Computed values

rutile titanium dioxide, -2% [100] uniaxial strain | HSEsol | calculated band-gap energy: 3.31 eV; vs experiment: unstrained TiO2 (rutile, P42/mnm): band gap 3.0 eV (bulk)
CaTiO2Te (P3m1) | SevenNet-0 (machine-learned potential) | volume per atom: 16.9 A^3/atom
rhombohedral Ag3 Al4 Ni1 (R3), in the unit cell of Pt3NiAl4 | PBEsol | DOS near E_F (about ±0.2 eV): 0.222 states/eV per atom
trigonal Hf1 Te6 V1 Zr1 (P3m1), +1.5% [1-100] uniaxial strain | PBE+D3(BJ) | volume per atom: 26.8 A^3/atom
B2 PdCu | PBE | mean magnitude of the group velocity on the Fermi surface: 3.781 10⁵ m/s
rock-salt NaBr (Fm-3m) | PBE | crystallographic density D_x: 3.107 g/cm³ | average nearest-neighbor distance ⟨d_NN⟩: 3.018 Å | cell length a: 6.036 Å | minimum Na–neighbor distance d_min: 3.018 Å; vs experiment: density 3.21 g/cm³ (298 K), a = 5.97 Å (298 K)
orthorhombic Co1 Ni3 Si8 (Pmmm), biaxial ε_∥ = -1.5%, (001) plane | PBEsol | volume per atom: 12.5 A^3/atom
MnCoS2 (R-3m) | PBEsol | volume per atom: 13.5 A^3/atom